DFT (r2SCAN) run on MgAlB4 [P6/mmm] finished: volume = 8.9 Å³/atom
DFT (r2SCAN) run on BaYAgSe₃ [Cmcm] finished: volume = 27.2 Å³/atom; vs experimental value: volume 26.36 Å³/atom (diffraction)
MACE-MPA-0 (machine-learned potential) run on Ni₄Au₂CuAgPb₈ [C2/m], 1 GPa finished: volume = 21.9 Å³/atom
DFT-PBEsol run on AlGaTe₂ [P4/nmm], under biaxial strain of -1% in the (001) plane finished: volume = 23.9 Å³/atom
PET-OMat-S+D3(BJ) (machine-learned potential) run on Cd₂SnGeP₄ [C2] finished: volume = 23.7 Å³/atom
PET-OMat-S (machine-learned potential) run on Co₃Ag₆Sn₂Bi [P3m1] finished: volume = 18.1 Å³/atom
revM06 run on Na₃Eu₃Sb₂Bi [P6̄2m] finished: volume = 30.9 Å³/atom
DFT-PBEsol run on AgZn2GaO4 [I-42m], at 4 GPa finished: volume = 12.2 Å³/atom
DFT (r2SCAN) run on Sc₃Ni₂Ag [P4/mmm], under biaxial strain of -1.2% in the (100) plane finished: volume = 16.9 Å³/atom
MACE-MPA-0 (machine-learned potential) run on PbMg₂Se₂Te [Immm], ε_[001] = +1.5%, uniaxial finished: volume = 26.4 Å³/atom
DFT-PBEsol run on ScAl₂Ga₂N₅ [I4̄m2], ordered, space group Imm2, 0% unlike pairs (remark: doubtful: it relaxed to a cell whose proportions differ from the given one's by over 8%) finished: volume = 11.5 Å³/atom
PBEsol+D3 run on C₇H₁₃Cl₂N [P2₁2₁2₁], 1 GPa finished: volume = 8.2 Å³/atom; vs experimental value: C7H13Cl2N (P212121) at ambient pressure: volume 9.96 Å³/atom (293 K, diffraction)
DFT (LDA) run on CdAsI [P2₁/m], under biaxial strain of +3% in the (001) plane finished: volume = 31.4 Å³/atom
MS-PBEl run on CsTaBr6 [R-3] finished: volume = 46.1 Å³/atom
DFT-PBEsol run on stannite-type copper cobalt tin selenide finished: volume = 21.8 Å³/atom; vs experimental value: volume 22.72 Å³/atom (diffraction)
DFT (r2SCAN) run on Mo₄Cu₃ [Fmmm] finished: volume = 13.9 Å³/atom